* SrCaSi (F-43m, cubic): HSE06 mean atomic volume 33.9 Å^3/atom; vs measured: SrCaSi (Pnma): volume 30.63 Å³/atom (diffraction)
* NbWMo<sub>3</sub>(110) slab (I4mm, tetragonal), 6.7 Å thick film: r2SCAN+SOC density of states N(E) averaged over approximately E<sub>F</sub> ± 0.2 eV 0.982 states/eV per atom